{"compound": "AlSb", "space_group": "P42/mnm", "system": "(100) surface, 11.2 Å film", "method": "HISS+SOC", "theoretical direct band gap [eV]": 0.771, "observed": "AlSb (F-43m): smallest direct gap 2.22 eV (single crystal, 300 K, p-type, electroreflectance)"}
{"compound": "NbCu2", "space_group": "P6/mmm", "system": "(11-20) surface, 4.2 Å film", "method": "HSE", "remark": "doubtful: it includes the strain energy of another functional's geometry", "surface energy [J/m²]": 2.01}
{"compound": "h-boron nitride", "space_group": "P6_3/mmc", "system": "freestanding sheet, 1 ML", "method": "DFT-LDA", "valence band maximum below the vacuum level [eV]": 6.09}
{"compound": "In4Ga4As3Sb5", "space_group": "Pmm2", "system": "S substituting for As (site 3 of 3), 1 in 6", "method": "SOGGA", "theoretical energy separation between the highest filled and lowest empty states [eV]": 0.000}
{"compound": "MnRbCs2O4", "space_group": "Imm2", "system": "(100) surface plane, 9.4 Å thick", "method": "GGA-PBEsol", "surface energy [J/m²]": 0.33}
{"compound": "Ga7Te10", "space_group": "R32", "system": "neutral vacancy on the Te sublattice (site 1 of 5), cell size N_atoms = 34", "method": "r²SCAN", "average outward displacement of the defect's nearest neighbors [Å]": -0.375, "largest displacement of a host atom [Å]": 0.399}
{"compound": "VCrTlI6", "space_group": "P312", "system": "(11-20) surface plane, 3.5 Å thick", "method": "LDA+U+SOC", "magnetic moment [μ_B/atom]": 0.67}
{"compound": "Pb5S2SeTe2", "space_group": "Imm2", "system": "(010) surface plane, 6.2 Å thick", "method": "GGA-PBEsol", "EA [eV]": 3.22}
{"compound": "Sn2TaS4Se2", "space_group": "Cm", "system": "freestanding sheet, 2L", "method": "HSE06+D3(BJ)", "theoretical energy gap [eV]": 0.00}
{"compound": "In6NAs5", "space_group": "Cm", "system": "neutral vacancy on the In sublattice (site 2 of 4), cell size N_atoms = 36", "method": "r²SCAN", "largest displacement of a host atom [Å]": 0.653}
{"compound": "Mo3NbS3Se5", "space_group": "Cm", "system": "neutral vacancy on the S sublattice (next to 3 Mo), cell size N_atoms = 24", "method": "r²SCAN", "DOS within ~0.4 eV of EF [states/eV per atom]": 0.354}
{"compound": "Ni2PtFe3", "space_group": "P4/mmm", "system": "(110) surface plane, 5.5 Å thick", "method": "r²SCAN", "work function φ [eV]": 4.75}
{"compound": "ZnAs2 (zinc diarsenide)", "space_group": "P2_1/c", "method": "B3LYP", "theoretical maximum gap around the Fermi energy [eV]": 1.362, "theoretical energy separation between the highest filled and lowest empty states [eV]": 1.362, "observed": "band gap 1.05 eV (monoclinic, exciton optical spectroscopy)"}
{"compound": "anti-Th3P4-type Gd4Sb3", "method": "r²SCAN", "DOS within ~0.4 eV of EF [states/eV per atom]": 0.401, "spin polarization P close to the Fermi level [%]": 42.64, "maximum site-projected spin moment [μ_B]": 7.058}
{"compound": "AmO2", "space_group": "Fm-3m", "method": "MS-PBEl", "maximum site-projected spin moment [μ_B]": 5.294}
{"compound": "phi-In2Ag", "system": "Co atom occupying an In lattice site, on 1 of 16 sublattice sites", "method": "GGA-PBEsol", "energy of substitution [eV]": 1.43}
{"compound": "Zn2Pt2Ba", "space_group": "I4/mmm", "method": "HSE", "DOS within ~0.4 eV of EF [states/eV per atom]": 0.281}
{"compound": "Pt8Te", "space_group": "I4/mmm", "system": "(001) surface, 4.0 Å film", "method": "r²SCAN", "average nearest-neighbor distance [Å]": 2.670, "film thickness measured between the outermost atomic centers [Å]": 2.341, "shortest interatomic distance [Å]": 2.641}
{"compound": "AuNa3O2", "space_group": "P4_2/mnm", "system": "Mn atom occupying an Au lattice site, on 1 of 8 sublattice sites", "method": "HSE", "theoretical maximum gap around the Fermi energy [eV]": 1.719, "theoretical energy separation between the highest filled and lowest empty states [eV]": 1.719, "M_tot per cell [μ_B]": 4, "maximum site-projected spin moment [μ_B]": 3.561}
{"compound": "Pt2CoGe4", "space_group": "C2/m", "system": "(110) surface plane, 9.5 Å thick", "method": "vdW-DF3-opt2", "DOS within ~0.2 eV of EF [states/eV per atom]": 0.431}
{"compound": "GaAlP2", "space_group": "C2/m", "system": "(100) surface, 19.3 Å film", "method": "HSE12s", "valence band maximum below the vacuum level [eV]": 5.11}
{"compound": "Hf4Zr2SeS", "space_group": "Amm2", "method": "PET-OMat-S (machine-learned potential)", "bulk modulus B [GPa]": 118}
{"compound": "Ga4InAl3P6Sb2", "space_group": "Pm", "method": "r²SCAN", "remark": "doubtful: the gap is so narrow that the bands may be inverted", "reciprocal of the direction-averaged inverse hole effective mass [m₀]": 0.200}
{"compound": "LiSrHTa2O7", "space_group": "Ama2", "system": "Ru atom occupying a Ta lattice site (6-fold site), doped with 12.5% ruthenium", "method": "HISS", "theoretical maximum gap around the Fermi energy [eV]": 2.989, "theoretical energy separation between the highest filled and lowest empty states [eV]": 2.989, "M_tot per cell [μ_B]": 3}